Simulation summary

compound & space group & system & functional & remark & result & lab value \\
\hline
TiNbO$_{4}$ & No. 44 & nitrogen replacing oxygen (next to 2 Nb and 1 Ti), 12.5% N doping & PBEsol & doubtful & density of states within about 0.4 eV of the Fermi level 0.298 states/eV per atom & - \\
CdSnO$_{3}$ & No. 155 & - & HSE06@PBE & - & calculated band gap 2.04 eV & CdSnO3 (Pnma): band gap 3.0 eV (powder) \\
Ge$_{2}$SiN$_{4}$ & No. 9 & - & PBE & - & bulk modulus 205 GPa & - \\
fluorite CaF$_{2}$ & - & sulfur replacing fluorine, 1 out of 32 & r2SCAN & - & substitution energy 7.62 eV & - \\
(1 1 0)-oriented YSc$_{3}$InN$_{5}$ surface & No. 107 & t$_{film}$ = 9.2 Å & LDA & doubtful: it includes the strain energy of another functional's geometry & surface energy 1.20 J/m2 & - \\
Co5Ge2Si3 & C2/m & - & PET-OMat-S (machine-learned potential) & - & bulk modulus 158 GPa & - \\
KNaLa2Sn4O12 & Pmm2 & - & SevenNet-l3i5 (machine-learned potential) & - & highest zone-centre vibration of the computed cell 737.3 cm⁻¹ & - \\
CdZnIn$_{4}$O$_{8}$ & No. 119 & hydrogen replacing oxygen (next to 3 In and 1 Zn), 1 out of 16 & revPBE & doubtful: it includes the strain energy of another functional's geometry & substitution energy 3.73 eV & - \\
(1 1 0)-oriented AlN surface & No. 216 & t$_{film}$ = 7.8 Å & RPBE & - & surface energy 2.28 J/m2 & - \\
HgZn$_{2}$S$_{2}$Se & No. 156 & gold replacing mercury (next to 1 S and 3 Se), 1 out of 6 & PBE & - & lattice constant a 3.968 Å; lattice constant c 20.27 Å; mean distance from the doped site to its 4 nearest neighbours 2.562 Å; change in volume per atom -1.581 % & - \\
(1 1 0)-oriented zinc-blende HgSe surface & - & t$_{film}$ = 10.9 Å & HSE06 & - & electron affinity 4.70 eV & - \\
PtSn$_{4}$ & No. 68 & - & PET-MAD-S 1.6 (machine-learned potential) & - & volume 24.0 Å³/atom & volume 23.39 Å³/atom (diffraction) \\